Simulation summary

CdIn2Se2Te2 (space group C2), +3% uniaxial strain along [100] | PBEsol+D3(BJ) | mh* (harmonic average over directions) 0.222 m0 | ΔE vs. the undeformed cell 4.965 meV per atom | uniaxial stress σ (positive in tension) 1.515 GPa
Mg₂O₇Zn₅ (space group Cm), (001) in-plane biaxial strain of -1.2% | rigid-ion Morse (force field) | average volume per atom 12 Å³/atom
pyrophanite (manganese(II) titanate) (space group R-3) | PBEsol | maximum atom-resolved spin moment 4.140 μB; vs expt.: ordered moment 4.55 μB (trigonal, for Mn, 4.2 K)
Cl₆PbSn (space group Pmma) | MACE-MPA-0 (machine-learned potential) (remark: doubtful: it includes the strain energy of another functional's geometry) | formation energy -0.9 eV atom⁻¹
BiO₃Ru (space group R3c), (0001) in-plane biaxial strain of -0.8% | PBE | electronic density of states near the Fermi level (within about 0.2 eV) 0.716 states/eV per atom | ΔE vs. the undeformed cell 1.620 meV per atom | mean in-plane stress σ∥ (positive = tensile) -2.442 GPa
HfMoN₂ (space group P-3m1), biaxially strained by -4.5% in the (0001) plane, cell otherwise fixed | PBEsol | calculated band gap Eg 0.0 eV
B2 CoFe | PBE | bulk modulus 192 GPa; vs expt.: bulk modulus 188 GPa (300 K)
LiInOTe (space group Pmm2), -1.5% biaxial strain in the (001) plane | r2SCAN (remark: doubtful: it relaxed to a cell whose proportions differ from the given one's by over 8%) | lowest zone-center optical phonon frequency (negative if imaginary) 59.73 1/cm
AsPTe₂Th₂ (space group P-4m2) | LAK (remark: doubtful: it includes the strain energy of another functional's geometry) | formation energy -1.2 eV atom⁻¹
tetragonal PTO (space group P4mm) | PW91 | formation energy -2.4 eV atom⁻¹; vs expt.: formation enthalpy -1198.7 kJ/mol (macedonite, 298.15 K)
ClIn₂Sb (space group Pmn2₁), +2% [010] uniaxial strain, lateral dimensions fixed | PBE+D3(BJ) | calculated band gap Eg 0.3 eV
Al₂LuO₆Y (space group Imm2) | r2SCAN | CBM effective mass 0.80 m0
Hf₂RhV (space group I4₁/amd) | LAK (remark: doubtful: it includes the strain energy of another functional's geometry) | formation energy -0.4 eV atom⁻¹
AlLaO₆PbZr (space group F-43m) | MACE-MPA-0 (machine-learned potential) (remark: without LO-TO splitting) | ω_max(Γ) 772 1/cm
BaCaSn2O6 (space group P4/mmm) | LDA | average volume per atom 13 Å³/atom
AsGaNSb (space group Pm) | PET-OMat-S (machine-learned potential) | formation energy 0.1 eV atom⁻¹
scandium tantalate (space group Pmn2₁) | PBEsol | CBM effective mass 0.87 m0
AgCuO4 (space group Imma), +2% uniaxial strain along [010], other dimensions held | LDA | electronic density of states near the Fermi level (within about 0.4 eV) 0.774 states/eV per atom | maximum atom-resolved spin moment 0.012 μB
TaVFe2 (space group P4/mmm) | PET-OMat-S (machine-learned potential) (remark: without LO-TO splitting) | ω_max(Γ) 290 1/cm
magnesium silicon nitride (space group P3m1) | MACE-MPA-0 (machine-learned potential) | formation energy -0.9 eV atom⁻¹
W3MoO12 (space group P4mm) | HSE06@PBE | calculated band gap Eg 1.8 eV
Co₃NiV₈ (space group Pm-3m) | revPBE (remark: doubtful: it includes the strain energy of another functional's geometry) | formation energy 0.4 eV atom⁻¹
Sn2VSe6, sheet, +1.5% biaxial strain in its plane | LDA | work function φ 5.9 eV
O₈SnTi₂Zr (space group I-4), -1.2% strain applied along the [001] axis | PBEsol (remark: doubtful) | CBM effective mass 1.17 m0
Pb₃Y (space group Pm-3m) | r2SCAN+rVV10 | electronic density of states near the Fermi level (within about 0.2 eV) 0.555 states/eV per atom | average vF 6.930 10⁵ m/s
Ni4GeSi3 (space group P21) | PET-OMat-S (machine-learned potential) (remark: doubtful: it relaxed to a cell whose proportions differ from the given one's by over 8%) | average volume per atom 12 Å³/atom
La₂NiO₆Sn (space group Fm-3m), pressure: 10 GPa | HSE06 | calculated band gap Eg 2.6 eV
KNb₂O₆Sr (space group P4/mmm) | PBE | formation energy -2.8 eV atom⁻¹
TaNb5N6 (space group Cm) | r2SCAN | CBM effective mass 0.50 m0
ScCu2InO4 (space group C2/m) | SevenNet-0+D3(BJ) (machine-learned potential) | lowest zone-center optical phonon frequency (negative if imaginary) 56.81 1/cm
aluminium tantalate (space group P1) | r2SCAN | total energy with respect to the Cmc21-ordered phase -140.5 meV per atom
HfTi3O8 (space group P2/m) | PBEsol | average volume per atom 11 Å³/atom